DFT results

BiMn₂Na₃O₆ (C2/m, no. 12) by HSE06 hybrid DFT → calculated band gap 2.32 eV
Nb₂PtS₆ (P-1, no. 2), P-1 configuration by rev-vdW-DF2 → calculated band gap 0.00 eV
Cu₃SbS₄ (Amm2, no. 38), Ima2 configuration by HSE06 hybrid DFT (remark: doubtful: a label or description may not fit the structure that was computed) → calculated band gap 0.00 eV [experiment: Cu3SbS4 (famatinite, I-42m): band gap 0.74 eV (298 K)]
wolframite-type WNiO₄, under uniaxial strain of +1.5% in the [010] direction by DFT (PBEsol) → calculated band gap 0.36 eV [experiment: unstrained WNiO4 (wolframite, P2/c): band gap 2.97 eV]
zinc-blende NbN (F-43m, no. 216), at p = 1.5 GPa by r2SCAN meta-GGA → calculated band gap 0.00 eV [experiment: NbN (δ, cubic, Fm-3m) at ambient pressure: band gap 0 eV (a metal, no gap)]
YBO₂Se (Cmc2₁, no. 36), +2.4% [010] uniaxial strain, lateral dimensions fixed by DFT (PBEsol) → calculated band gap 2.37 eV [experiment: unstrained YBO2Se (Cmc21): band gap 3.45 eV (optical)]
Ba2HgP2 (Cmc21) by DFT (PBEsol) → calculated band gap 0.36 eV
CO₂ (P4₂/mnm, no. 136), at p = 1 GPa by r²SCAN+rVV10 → calculated band gap 7.11 eV
Pt₅Rh (P4/mmm, no. 123) by DFT (PBEsol) → calculated band gap 0.00 eV
Co2Pt2Ni3Al7 (P4/mmm), +1% biaxial strain in the (001) plane by HSE06 hybrid DFT → calculated band gap 0.00 eV
V2Ir3Zn (P4/mmm), at 4.5 GPa by DFT (PBEsol) → calculated band gap 0.00 eV
NbAg₃Se₂Te₂ (Fmm2, no. 42) by optB88-vdW → calculated band gap 0.30 eV
Pt2Ag5Au5 (Pmmm), +2% uniaxial strain along [010] by MS-B86bl → calculated band gap 0.00 eV
Pt₂GeSi₂ (P6₃/mmc, no. 194), at the lattice parameters of Pt₂SnSi₂ by HSE03+SOC → calculated band gap 0.00 eV
Ag₂CoLa₄ (C2/m, no. 12), at p = 8 GPa by r2SCAN meta-GGA → calculated band gap 0.00 eV
AuCuCoSn (Ama2) by r2SCAN meta-GGA → calculated band gap 0.00 eV
Lu₆P₂SbAs₃ (Cm, no. 8) by HSE06 hybrid DFT → calculated band gap 0.00 eV
Sc₃InN₄ (Imm2, no. 44) by HSE06 hybrid DFT → calculated band gap 2.65 eV
hexagonal Gd2O3 (P-3m1), +0.8% biaxial strain in the (11-20) plane by r2SCAN meta-GGA → calculated band gap 4.16 eV [experiment: unstrained Gd2O3 (cubic, Ia-3): band gap 5.4 eV]
BiS₂ (C2/m, no. 12), at p = 4 GPa by r²SCAN+D3(BJ) → calculated band gap 1.27 eV [experiment: BiS2 (monoclinic high-pressure phase, C2/m): band gap 1.1 eV (powder, UV-Vis-NIR spectroscopy)]
HfPbS₃ (R3m, no. 160) by r2SCAN meta-GGA → calculated band gap 1.15 eV
Al₂CoCu₂Nb (Pmma, no. 51), under uniaxial strain of +2% in the [010] direction by TM → calculated band gap 0.00 eV
Tb₂O₃ (P-3m1, no. 164) by HSE06 hybrid DFT (remark: doubtful) → calculated band gap 4.40 eV [experiment: Tb2O3 (Ia-3): band gap 3.8 eV]
Zn₃Pt₄Mg (I4/mmm, no. 139), biaxially strained by -2.4% in the (100) plane by r2SCAN meta-GGA → calculated band gap 0.00 eV